DFT results

CaSeO3 (R-3) / HSE / theoretical direct gap E_g^dir: 5.92 eV / theoretical band gap including spin-orbit coupling: 5.89 eV
ZnBe3Te4 (R3m) / HSE / theoretical direct gap E_g^dir: 3.27 eV
copper magnesium indium telluride CuMgInTe3 (C2221, orthorhombic) / HSE / theoretical direct gap E_g^dir: 1.46 eV
Zn2SiTe4 (I-4, tetragonal) / HSE / theoretical direct gap E_g^dir: 1.78 eV
YCr(BO3)2 (R-3, rhombohedral) / HSE / theoretical direct gap E_g^dir: 5.18 eV / theoretical band gap including spin-orbit coupling: 5.17 eV / ρ: 4.23 g/cm^3 / energy relative to competing phases: 15 meV per atom
ordered Mg0.25Zn0.75Te (I-42m, tetragonal) / HSEsol / theoretical direct gap E_g^dir: 2.38 eV / theoretical band gap including spin-orbit coupling: 2.07 eV / ρ: 5.20 g/cm^3 / energy relative to competing phases: 12 meV per atom [experiment: Mg0.25Zn0.75Te (alloy, F-43m): band gap = 2.4 eV (UV-vis-NIR transmittance)]
Ca4HgSe5 (R3m) / r²SCAN / theoretical direct gap E_g^dir: 0.87 eV
ordered Mg0.8Hg0.2S (Cmc21, orthorhombic) / HSE / theoretical direct gap E_g^dir: 3.33 eV
FeF2 (ferrous fluoride) (P42/mnm, tetragonal) / HSEsol / theoretical direct gap E_g^dir: 3.67 eV / ρ: 4.38 g/cm^3 / energy relative to competing phases: -174 meV per atom [experiment: density = 4.28 g/cm³ (rutile)]
ordered Na0.5Li0.5AsS2 (P1, triclinic) / HSE / theoretical direct gap E_g^dir: 2.01 eV / theoretical band gap including spin-orbit coupling: 1.97 eV
ordered Mg0.8Cd0.2Te (P3m1, trigonal) / HSEsol / theoretical direct gap E_g^dir: 2.42 eV / theoretical band gap including spin-orbit coupling: 2.13 eV / ρ: 4.23 g/cm^3 / energy relative to competing phases: 1 meV per atom
NdTeF (P4/nmm, tetragonal) / HSE (remark: 4f levels left out) / theoretical direct gap E_g^dir: 1.09 eV